Simulation summary

formula	symmetry	case	theory	remark	result	measured
triclinic Ti3Se3S2Te	P1	-	rVV10	without LO-TO splitting	highest-frequency Γ mode without LO–TO splitting 321 1/cm	-
orthorhombic KCaBr3 (potassium calcium bromide)	Cmcm	-	HSE06	-	formation energy -2.2 eV per atom	-
Y2ZnAl	P4/mmm	-	PBEsol	-	c13 54.85 GPa; c33 98.00 GPa; c44 63.20 GPa; direction-averaged ωp 3.331 eV; Drude plasma frequency for light polarized in the basal plane 3.425 eV; ωp ∥ c 3.135 eV	-
orthorhombic Pt2AuZn	Pmm2	-	HSE06	doubtful: it includes the strain energy of another functional's geometry	formation energy -0.3 eV per atom	-
cubic NaAg3ZrSe4	P-43m	-	HISS	-	calculated bandgap 2.5 eV	-
monoclinic BaSrPtI	P2_1/m	-	r2SCAN	-	density of states within about 0.2 eV of the Fermi energy 0.379 states/eV per atom	-
cubic RbKF2	Fm-3m	-	LDA	-	calculated minimum vertical band gap 6.872 eV	-
γ-P3N5	Imm2	-1% uniaxial strain along [100]	PBEsol	-	V/N 9 Å³/atom	unstrained P3N5 (Imm2): volume 9.25 Å³/atom (diffraction)
tetragonal LaRu2SiAs	I4mm	-	MS-B86bl	-	formation energy -0.9 eV per atom	-
monoclinic Zn6S5Te	Cm	-1% uniaxial strain along [010]	PET-OMat-S (machine-learned potential)	without LO-TO splitting	highest-frequency Γ mode without LO–TO splitting 320 1/cm	-
La4GaPS2	P2/m	-	r2SCAN	doubtful	dimensionless electron–phonon coupling λel-ph 0.218; electronic mean free path ℓ at 300 K 8.458 nm	-
LaInO3	R-3c	-	PBEsol	-	V/N 14 Å³/atom	LaInO3 (Pnma): volume 13.97 Å³/atom (295 K, diffraction)
MoCoRh5Al	Pmmm	-	r2SCAN	-	V/N 13 Å³/atom	-
Si2CN4	Aea2	+1.5% shear strain between [001] and [100]	r2SCAN	-	static relative permittivity 6	-
hexagonal AuCuSc2O4	P-6m2	at 4 GPa	HSE06	without LO-TO splitting	highest-frequency Γ mode without LO–TO splitting 753 1/cm	-
tetragonal Ba2TiS2Te2	I4/mmm	-	LDA	-	density of states within about 0.2 eV of the Fermi energy 0.208 states/eV per atom	-
orthorhombic RbCsNa2SeS	Imm2	-	DD-r2SCANH	-	calculated minimum vertical band gap 4.367 eV	-
cubic Y2CuGa	Fm-3m	-	PET-OMAD-S (machine-learned potential)	-	polycrystalline longitudinal sound velocity 4.262 km s⁻¹; shear sound speed (polycrystalline) 2.329 km s⁻¹; Debye temperature from elastic constants 279.2 K	-
monoclinic ZrSnS2Se2	Cm	-	rVV10	-	lowest zone-center optical phonon frequency (negative if imaginary) 22.41 1/cm	-
monoclinic GaAl2N2As	P2_1	-	r2SCAN	-	shear modulus (VRH average) 82.52 GPa; Young's modulus (Voigt–Reuss–Hill average) 208.2 GPa; Poisson's ratio νH in the Hill approximation 0.262; empirical Vickers hardness estimate 12.46 GPa; polycrystalline longitudinal sound velocity 7.496 km s⁻¹	-
orthorhombic BeSiP2	Pna2_1	-	PBEsol	-	lowest zone-center optical phonon frequency (negative if imaginary) 124.7 1/cm	-
Ni3In2Bi	P6/mmm	-	SevenNet-0 (machine-learned potential)	-	lowest zone-center optical phonon frequency (negative if imaginary) 27.59 1/cm	-
cubic Sn3Pb5	P-43m	-	SCAN	-	density of states within about 0.2 eV of the Fermi energy 0.165 states/eV per atom	-
tetragonal Ta2Al3	P4/m	-	r2SCAN	-	ρ(300 K) 25 μΩ-cm	-
monoclinic MgSiAs2 (magnesium silicon arsenide)	Cm	-	TPSS	doubtful: it includes the strain energy of another functional's geometry	formation energy -0.3 eV per atom	-
monoclinic HfZrSn2S8	C2/m	-	PBEsol	-	lowest zone-center optical phonon frequency (negative if imaginary) 15.04 1/cm; lattice thermal conductivity (κxx + κyy + κzz)/3 at 300 K 1.380 W/mK; mean κ_lat of the monoisotopic crystal at T = 300 K 1.385 W/mK	-
Cr3Si-type Nb3Rh	-	-	LDA	-	V/N 16 Å³/atom	volume 16.73 Å³/atom (diffraction)
Rb2SnZn2Te4	C2/m	-	r2SCAN	doubtful	electron effective mass m* 0.38 mₑ	-
cubic Ag3AsSe4	P-43m	-2.4% biaxial strain in the (111) plane	HSE06	-	lowest zone-center optical phonon frequency (negative if imaginary) -26.36 1/cm	-
Sc2InYN4	R-3m	-	PBEsol on HSE06 bands + spin-orbit coupling	-	300 K electron mobility averaged over x, y and z 254.0 cm²/Vs; electron mobility in the ab plane at 300 K 278.5 cm²/Vs; electron mobility μe in the c direction at 300 K 205.0 cm²/Vs; direction-averaged hole drift mobility at 300 K 162.1 cm²/Vs; mobility of holes parallel to the basal plane at T = 300 K 180.8 cm²/Vs; mobility of holes in the c direction at 300 K 124.6 cm²/Vs	-
orthorhombic KVBrCl5	Imm2	-	r2SCAN	-	mass per unit volume 2.451 g/cm^3; mean nearest-neighbour distance 2.430 Å; lattice parameter along the a axis 6.821 Å; b 6.884 Å; lattice parameter c 10.02 Å; nearest-neighbor distance averaged over Cl atoms 2.258 Å	-
orthorhombic Al3B2As5	Imm2	+3% biaxial strain in the (100) plane	PET-MAD-S 1.6+D3(BJ) (machine-learned potential)	-	total energy per atom referenced to zero strain 21.50 meV atom⁻¹; average in-plane normal stress (+ tensile, − compressive) 5.835 GPa	-